DFT results

We ran DFT (r2SCAN) on Al3AsNP [#156] (at a pressure of 4 GPa) and found that its change in volume is -3.664 %. When As3Ca2Cd2K [#166] is calculated with DFT (r2SCAN) (remark: doubtful: the gap is so narrow that the bands may be inverted), the electron effective mass is 0.03 electron masses. We ran DFT (r2SCAN) on Cd2GeSiSb4 [I-4] (at 3 GPa) (remark: without LO-TO splitting) and found that its highest zone-center phonon is 348 cm⁻¹. When GeO6SiSn [#149] is calculated with RPA@r²SCAN, the formation energy is -2.23 eV per atom. We ran DFT (r2SCAN) on AgBTe2 [C2/m] and found that its formation energy is 0.07 eV per atom. When B2GaN2P [#119] (-1.2% biaxial strain parallel to (001)) is calculated with PET-OMat-S (machine-learned potential) (remark: without LO-TO splitting), the highest zone-center phonon is 886 cm⁻¹. When AlNbRu2 [#225] is calculated with hybrid DFT (HSE06), the volume is 14.4 Å³ per atom. In the lab, it shows a volume of 14.43 Å³/atom (diffraction). When PtHgF6 [R-3] is calculated with B3LYP+SOC, the calculated band gap is 3.87 eV. We ran r²SCAN+D3(BJ) on BeCd2MgS2Se2 [#6] and found that its mean electronic relative permittivity is 5.205 and its long-wavelength refractive index (mean over directions) is 2.281. When scheelite-type yttrium orthovanadate is calculated with DFT (PBEsol), the energy relative to the I41/amd structure is 25.16 meV/atom. When CsI12Pb4Rb3 [#6] is calculated with DFT (PBEsol), the hole mass (harmonic mean over directions) is 0.740 m_e, the shear modulus (Hill average) is 6.29 GPa, the Young's modulus (Hill average) is 16.36 GPa, the highest zone-centre vibration of the computed cell is 118.0 cm⁻¹, the energy of mixing from CsPbI3 and RbPbI3 in the Pnma structure is -0.155 meV/atom and the Poisson's ratio (Hill average) is 0.300. When Ag3Al6Zn [#164] is calculated with DFT (PBEsol) (remark: doubtful), the density of states within about 0.2 eV of the Fermi level is 0.311 states/eV per atom. We ran DFT (PBEsol) on CdMgS5Zn3 [#160] (+1% strain applied along the [1-100] axis) and found that its calculated smallest direct gap is 1.601 eV. When Co2FeRuSc2Zr2 [#107] is calculated with PET-OMat-S (machine-learned potential), the volume is 16.1 Å³ per atom. We ran hybrid DFT (HSE06) on Cd2SeTe5Zn4 [#156] and found that its calculated band gap is 1.22 eV. We ran MACE-MPA-0 (machine-learned potential) on In3La4Pt [#25] (remark: doubtful: it relaxed to a cell whose proportions differ from the given one's by over 8%; without LO-TO splitting) and found that its highest zone-center phonon is 137 cm⁻¹.